Computed values

MS-PBEl gives a neutral N interstitial in tetragonal CaLa2CSn (No. 123) (pure-element reservoirs, 30-atom supercell) (remark: doubtful: it includes the strain energy of another functional's geometry) a defect formation enthalpy ΔHf of -0.34 eV.
optPBE-vdW gives Ga-site Te in hexagonal InGaO3 (No. 194) (dopant: Te, 12.5%) (remark: doubtful) a net μ_spin per cell of 0.000 Bohr magnetons and a largest single-site spin moment (m_max) of 0.000 Bohr magnetons.
Measurements on Cs2AgNbSe4 (Fddd) find a = 6.11 Å (on the paper's own axes). r2SCAN meta-GGA predicts that Cs2AgNbSe4 (Fddd) has a lattice parameter a of 6.138 Å, a length of lattice vector b of 14.73 Å and a c of 25.60 Å.
HSE06 hybrid DFT predicts that a (100) film of Ti2NbC (about 10 Å thick (on the ordered crystal's own axes)) has an E_vac − EF of 4.09 eV.
DFT (PBEsol) predicts that the (100) surface of NaMg2AlSe4 (I-42m) (6.3 Å film) has a surface energy γ of 0.55 J/m2.
HSEsol gives the (100) face of tetragonal YAuCuSi2 (No. 119) (d_slab = 6.1 Å) a calculated bandgap energy of 0.00 eV.
r2SCAN meta-GGA gives Te-site Cl in trigonal Sc6IrTe2 (No. 157) (1 in every 12 substituted) a lattice parameter a of 7.713 Å, a c of 3.822 Å, an average bond length at the dopant site (9 nearest neighbors) of 3.150 Å and a change in cell volume per atom of 0.247 %.
DFT (PBEsol) gives monoclinic Rb2K2AuBr2Cl (No. 10) (remark: doubtful) a directional harmonic mean hole mass ⟨1/mh*⟩⁻¹ of 1.798 m0.
DFT (PBEsol) predicts that a neutral Pt vacancy in rhombohedral Sc4Pt2AgCu (No. 166) (simulation box of 32 atoms) has a near-Fermi-level density of states (DOS, window half-width ≈ 0.4 eV) of 0.750 states/eV per atom.
PBEsol+DMFT predicts that Co substituting for Ti in ZrTiTe4 (P2/m) (1 in 4) has a highest long-lived on-site d-electron moment in the paramagnetic (PM) phase of 0.106 Bohr magnetons and a maximum instantaneous local moment of a d shell of 1.539 Bohr magnetons.
rSCAN predicts that orthorhombic K2HfH2F4 (No. 38) (remark: doubtful: it includes the strain energy of another functional's geometry) has a mixing energy relative to K2HfH6 and K2HfF6 in the P-62m structure of 8.510 meV atom⁻¹.
DFT (PBEsol) gives Ta substituting for W (site 1 of 2) in Mg3WO6 (R-3) (1 in 4) a net μ_spin per cell of 1 Bohr magnetons and a largest single-site spin moment (m_max) of 0.064 Bohr magnetons.
r²SCAN+rVV10 predicts that the (10-10) surface of Sc3RhNi2Sn3 (P-62m) (12.6 Å film) has an E_vac − EF of 3.86 eV.
MACE-MPA-0 (machine-learned potential) predicts that S substituting for O (site 1 of 3) in Y3O4Cl (Cmcm) (1 in 16) has a substitution energy E_sub of 3.08 eV.
r2SCAN meta-GGA predicts that the (100) face of tetragonal SrIr2Si2 (No. 139) (d_slab = 8.2 Å) (remark: doubtful) has an E_vac − EF of 4.04 eV.
Experiment gives undoped SrCu2GeS4 (trigonal) a band gap of 2.8 eV. HSE06 hybrid DFT gives a neutral S-on-Cu antisite in SrCu2GeS4 (P3221) (24-atom cell) a calculated largest gap near EF of 2.104 eV and a calculated occupied-unoccupied gap of 0.000 eV.
r2SCAN meta-GGA gives the (0001) face of trigonal Pt2AgTe3 (No. 164) (d_slab = 15.5 Å) a surface energy γ of 0.16 J/m2.
rVV10 predicts that a 2D form of trigonal RhPCl2 (No. 156) (3L) (remark: doubtful) has an E_vac − E_CBM of 6.88 eV.
HISS gives Cd2HgS2Te (Imm2) (remark: doubtful) a directional harmonic mean hole mass ⟨1/mh*⟩⁻¹ of 0.280 m0.
HSE06 hybrid DFT gives La5YAg4 (P4/mmm) a near-Fermi-level density of states (DOS, window half-width ≈ 0.2 eV) of 0.798 states/eV per atom.
SevenNet-0 (machine-learned potential) gives Al-site Pb in rhombohedral SrNiAl2 (No. 166) (1 in every 16 substituted) a substitution energy E_sub of 0.79 eV.
r2SCAN meta-GGA gives orthorhombic VMoPt4 (No. 47) a R at 589 nm of 63.90 %, a real part of the complex refractive index at 589 nm of 5.055, an Im(ñ) at 589 nm of 4.399, a real part of the complex refractive index at 193 nm of 1.126 and an Im(ñ) at 193 nm of 2.103.
DFT (PBEsol) predicts that a neutral Al-on-Pt antisite (site 1 of 2) in Pt3Cu2Al10 (C2/m) (45-atom cell, from the pure elements) (remark: doubtful) has a defect formation enthalpy ΔHf of 2.85 eV.
DFT-LDA gives the (100) surface of U2Co2In (P4/mbm) (7.3 Å film) a calculated bandgap energy of 0.00 eV.
HSE06 hybrid DFT gives the (100) face of monoclinic Pd5Te2 (No. 12) (d_slab = 12.4 Å) a calculated bandgap energy of 0.00 eV.
DFT (PBEsol) predicts that the (110) face of monoclinic LaNb2O6 (No. 12) (d_slab = 14.7 Å) (remark: doubtful: the reference from which the result counts may be unsound) has a surface energy γ of 0.74 J/m2.
HSE06 hybrid DFT predicts that a neutral Cd-on-Hg antisite (site 3 of 3) in Cd4Hg3Te7 (P1) (28-atom cell, from the pure elements) (remark: doubtful: it includes the strain energy of another functional's geometry) has a defect formation enthalpy ΔHf of -0.62 eV.
r2SCAN meta-GGA gives the (100) face of tetragonal PuOCl (plutonium oxide chloride) (No. 129) (d_slab = 9.8 Å) (remark: doubtful) a near-Fermi-level density of states (DOS, window half-width ≈ 0.2 eV) of 0.938 states/eV per atom and a spin polarisation near the Fermi level of 100 %.
PET-OMat-S (machine-learned potential) gives the (001) surface of Eu5Pd2 (C2/c) (3.8 Å film) a surface energy γ of 0.59 J/m2.
HSE12s+SOC predicts that tetragonal Ca2LaY (No. 99) has a near-Fermi-level density of states (DOS, window half-width ≈ 0.2 eV) of 1.295 states/eV per atom and an average vF of 1.831 10⁵ m/s.
HSE06 hybrid DFT predicts that a neutral Ir vacancy (next to 12 Ir) in Ir7In (Fm-3m) (32-atom cell, Ir-rich) (remark: doubtful: it includes the strain energy of another functional's geometry) has a defect formation enthalpy ΔHf of 3.31 eV.
optB86b-vdW predicts that the (100) surface of NbRu5 (Cmmm) (7.6 Å film) has an E_vac − EF of 4.79 eV.